We ran PBEsol on Ga3AsSb2 (I-4m2, tetragonal) and found that its lowest ω_opt(Γ) (< 0 if imaginary) is 50.28 cm^-1. We ran HSE06@PBE on Li2TaNbO6 (R-3) (+0.8% biaxial strain in the (0001) plane) and found that its computed min. direct gap is 4.891 eV. When VNbC2 (R-3m, rhombohedral) is calculated with PET-OMat-S (machine-learned potential), the V/N is 10.3 Å^3/atom. We ran PBEsol on Pb2ZrTiO6 (R3m, rhombohedral) and found that its lowest ω_opt(Γ) (< 0 if imaginary) is -67.20 cm^-1, its average ε∞ is 6.916, its mean long-wavelength refractive index is 2.630 and its optical birefringence (extraordinary minus ordinary) is -0.094. When PbZr0.5Ti0.5O3 (alloy, P4mm) is measured, the refractive index is 2.54 (film, ellipsometry at 633 nm). When PbZr0.5Ti0.5O3 (perovskite, P4mm) is measured, the electronic permittivity is 5.64 (film, spectroscopic ellipsometry). We ran PBE on Sr3Hf2SnO9 (P4/mmm, tetragonal) ([110], [001] shear strain component = +3.6%) and found that its electron band mass is 0.42 m_0. When TiAgPt2 (P4/mmm) is calculated with PBEsol, the V/N is 15.3 Å^3/atom. We ran PET-OMat-S (machine-learned potential) on rock-salt CsBr (pressurized to 3 GPa) and found that its V/N is 42.1 Å^3/atom. When IrPd2NiSi4 (Pm) is calculated with PBEsol, the lattice parameter a is 5.445 angstrom, the b-axis lattice constant is 3.410 angstrom, the unit-cell parameter c is 5.940 angstrom, the density is 8.674 g/cm^3, the ⟨dNN⟩ is 2.366 angstrom and the cell angle beta (conventional cell) is 90.56 deg.